First-principles data

| formula | space group | system | expt. | functional | remark | result |
|---|---|---|---|---|---|---|
| rhombohedral BS | No. 160 | - | BS (rhombohedral layered r-BS, R-3m): band gap = 3.1 eV (powder, 300 K, UV-visible absorption spectroscopy) | hybrid DFT (HSE06) | - | calculated energy gap 2.92 eV |
| tetragonal BaPd2P4 | No. 139 | compare: mixture | - | RPBE | - | GGA-RPBE atomic volume 20.82 Å³ per atom; energy of formation E_f at the RPBE level -0.653 eV atom⁻¹ |
| perite (PbBiO2Cl) | - | - | - | r²SCAN+rVV10 | - | DOS effective mass of electrons mde 0.34 mₑ; DOS effective mass md* for holes 7.19 mₑ; closest approach in energy of the next band to the lowest conduction band in the vicinity of the CBM 0.78 eV; lightest principal electron mass 0.28 mₑ; maximum directional electron effective mass 0.56 mₑ; splitting between the spin-up and spin-down conduction band minima 0.00 eV |
| Cu3Au-type La3In | - | - | - | DFT (r2SCAN) | the magnetic order is undecided | net magnetization 0.23 Bohr magnetons per atom |
| orthorhombic Cu2GeTe3 | No. 44 | (101)-oriented surface, slab: large | - | DFT (r2SCAN) | - | Ead of H using r²SCAN -0.02 eV |
| CuGaSeS | I212121 | Bi on Se's site | - | r²SCAN, against HSE06's band edges | - | acceptor charge transition level referenced to the VBM 1.28 eV; min(ET − EV, EC − ET) for the deepest defect level 0.54 eV |
| BaCo2(AsO4)2 | R-3 | - | volume = 13.08 Å³/atom (293 K, diffraction) | r²SCAN+U | - | cell volume per atom 13.1 Å³ per atom |
| LiNbO3-type LiOsO3 | R3c | - | - | DFT (r2SCAN) | - | ρ_calc 8.31 g/cm^3; energy relative to competing phases -34 meV atom⁻¹; cohesive energy 5.14 eV atom⁻¹ |